First-principles data

PET-OMAD-S (machine-learned potential) run on (001) S2 Sc3 Se2 surface (C2/m), 19.1 Å film finished: surface energy σ = 0.49 J/m^2
GAM run on GdBiO3 (Cm) finished: maximum atom-resolved spin moment = 6.752 μB
r2SCAN meta-GGA run on Mn2 Si1 V1 (F4̄3m) (remark: doubtful) finished: net magnetization = 1.29 μB/atom
r2SCAN meta-GGA run on Ag1 Au1 Ga2 Se4 (I4̄) finished: formation energy per atom = -0.46 eV/atom
HSE06 hybrid DFT run on Pb2CdTe3 (Immm) finished: calculated HOMO-LUMO gap = 0.175 eV
DFT (PBEsol) run on C2 Mo1 V1, (101̄0) thin film, about 10 Å thick, with Ge for the outermost C finished: ⟨d_NN⟩ = 2.119 Å, thickness between the outermost atoms = 10.65 Å, shortest interatomic distance between a substituted site and the remainder of the film = 2.629 Å
HSE12+SOC run on LaAg2Zn (R-3m) finished: DOS within ~0.2 eV of E_F = 0.588 states/eV per atom, mean carrier speed at the Fermi energy = 5.826 10⁵ m/s
PET-MAD-S 1.6+D3(BJ) (machine-learned potential) run on F2 N1 P1 (Cmc2₁) finished: volume = 13.1 Å³/atom; vs measured: volume 14.20 Å³/atom (diffraction)
PET-OMat-S (machine-learned potential) run on Ag6 Au3 Ni1 Rh2 (Cmmm) finished: formation energy per atom = 0.13 eV/atom
rev-vdW-DF2 run on HfTiGe (P31m) finished: DOS within ~0.4 eV of E_F = 0.671 states/eV per atom
HISS run on (001) Ge1 O6 Ti2 surface (P4₂/mnm), 13.2 Å film finished: calculated energy band gap = 3.84 eV
DSH run on CoC₁₄N₂H₁₈O₅ (Pm) finished: calculated width of the largest electronic gap close to E_F = 5.606 eV, calculated HOMO-LUMO gap = 5.606 eV, maximum atom-resolved spin moment = 2.765 μB
r2SCAN meta-GGA run on Mn2 Ni5 Pt1 (Pbam), V_Pt⁰ defect, 32-atom cell finished: DOS within ~0.4 eV of E_F = 0.693 states/eV per atom, spin polarization near E_F = -39.16 %, total spin magnetic moment of the cell = 44.59 μB, maximum atom-resolved spin moment = 3.795 μB
r2SCAN+rVV10 run on ZrTiTe4 (P2/m), Mg substituting for Ti, 1 in 4 finished: DOS within ~0.4 eV of E_F = 0.302 states/eV per atom
DFT (PBEsol) run on In2AlAs3 (P-3m1) finished: formation energy per atom = -0.11 eV/atom
DFT (PBEsol) run on PdNi4In (F-43m), Ga substituting for In, 1 in 4 finished: substitution energy E_sub = 0.13 eV